compound  space group  system  theory  remark  result  experiment
CsLiMoSe4  F-43m  -  RPBE  -  volume per atom 51.5 A^3/atom  -
Ga2PSb  P-4m2  (001) in-plane biaxial strain of +3%  r2SCAN  -  lowest zone-centre optic mode frequency (negative when imaginary) 80.89 cm^-1  -
Mg3Li2Au  P-3m1  (10-10) in-plane biaxial strain of +1.5%  RPBE  -  density of states within about 0.2 eV of the Fermi energy 0.351 states/eV per atom; total energy per atom referenced to zero strain 2.445 meV atom⁻¹; direction-averaged in-plane stress σ_ip (positive for tension) 1.233 GPa  -
WMoN2  Pmc2_1  under biaxial strain of -2.4% in the (010) plane, other dimensions fixed  WC  -  computed E_gap 0.00 eV  -
FeNiB2  Amm2  -1.5% [100] uniaxial strain  PBE  -  volume per atom 8.0 A^3/atom  -
WMoS2Se2  P3m1  (0001) in-plane biaxial strain of +2%  PET-OMat-S+D3(BJ) (machine-learned potential)  without LO-TO splitting  highest-frequency Γ mode without LO–TO splitting 433 cm^-1  -
PtGeSeTe  P4/mmm  -  PBEsol  without LO-TO splitting  highest-frequency Γ mode without LO–TO splitting 191 cm^-1  -
InAl2P3  P3m1  under biaxial strain of -3.6% in the (0001) plane, other dimensions fixed  PBEsol  -  directionally averaged hole effective mass (harmonic mean) 0.317 mₑ; total energy per atom referenced to zero strain 36.98 meV atom⁻¹; direction-averaged in-plane stress σ_ip (positive for tension) -8.038 GPa  -
Si5Ge3  P-43m  -  GW (G₀W₀@PBE)  -  computed E_gap 0.91 eV  -
HfSeTe  -  sheet  r²SCAN+D3(BJ)-ATM  -  average in-plane Young's modulus Y_2D 62.12 N/m  -
Sr2TiPbO6  Fm-3m  -  PBEsol  -  electron effective mass m* 0.38 mₑ  -
VN  P4/nmm  at 4 gigapascals  SevenNet-l3i5 (machine-learned potential)  -  volume per atom 8.6 A^3/atom  VN (Fm-3m) at ambient pressure: volume 8.77 Å³/atom (diffraction)
Al2B3N5  C2  (001) in-plane biaxial strain of -3%  PBEsol  -  directionally averaged hole effective mass (harmonic mean) 0.649 mₑ; total energy per atom referenced to zero strain 26.90 meV atom⁻¹; direction-averaged in-plane stress σ_ip (positive for tension) -19.26 GPa  -
In2Ga2Al3P7  I-4m2  -1% [001] uniaxial strain  LDA  -  electron effective mass m* 0.33 mₑ  -
Lu2GaYO6  P-6m2  -  MACE-MPA-0+D3(BJ) (machine-learned potential)  -  E_f -3.34 eV/atom  -
WPtTe4  P-6m2  at 4 gigapascals  r2SCAN  -  density of states within about 0.2 eV of the Fermi energy 0.332 states/eV per atom  -
Ta2NbWO8  C2/m  -  PBE  -  volume per atom 11.8 A^3/atom  -
LaYSc2O6  P-3m1  (10-10) in-plane biaxial strain of +3%  PBE  -  computed E_gap 3.15 eV  -
Nb2O5  Pbam  -  HSE06  -  computed E_gap 4.01 eV  Nb2O5 (phase not stated): band gap 3.4 eV (n-type)
Li4SiGeO6  Cm  -2.4% [001] uniaxial strain  PBEsol  -  computed E_g^dir 4.552 eV  -
Si3C2Ge  I-4m2  (001) in-plane biaxial strain of -3%  PET-OMAD-S (machine-learned potential)  -  total energy per atom referenced to zero strain 16.19 meV atom⁻¹; direction-averaged in-plane stress σ_ip (positive for tension) -6.498 GPa  -
ZrSnO4  Cmmm  -  PBE  -  volume per atom 12.9 A^3/atom  -
L12 NiAu3  -  -  RPBE  doubtful  density of states within about 0.2 eV of the Fermi energy 0.641 states/eV per atom; Fermi-surface average of v_F 4.942 10⁵ m/s  -
W5MoN6  P-6m2  -  r2SCAN  -  volume per atom 10.2 A^3/atom  -
Cd2AlO4  Fd-3m  -  PET-OMat-S (machine-learned potential)  -  lowest zone-centre optic mode frequency (negative when imaginary) 65.38 cm^-1  -
Pt2Co2SiGe3  Pm  -  PBEsol  -  E_f -0.47 eV/atom  -
ScBiRu2O6  P4/mmm  -  r2SCAN  -  computed E_gap 0.00 eV  -
double perovskite Cs2CuInBr6  -  -  SevenNet-0 (machine-learned potential)  -  lowest zone-centre optic mode frequency (negative when imaginary) -38.68 cm^-1  -
CoZrP2  P4/nmm  +3% [001] uniaxial strain  MACE-MPA-0 (machine-learned potential)  -  total energy per atom referenced to zero strain 5.959 meV atom⁻¹; uniaxial tensile stress (negative in compression) 4.717 GPa  -
AuAg7InSn  Pm  -  vdW-DF-C09  -  density of states within about 0.2 eV of the Fermi energy 0.300 states/eV per atom  -
TiVO3  R3c  +2% biaxial strain in the (10-10) plane, other dimensions held  r2SCAN  -  computed E_g^dir 0.820 eV  -
Y3CF5  P-62m  at 4 gigapascals  GLLB-SC  -  electron effective mass m* 0.55 mₑ  -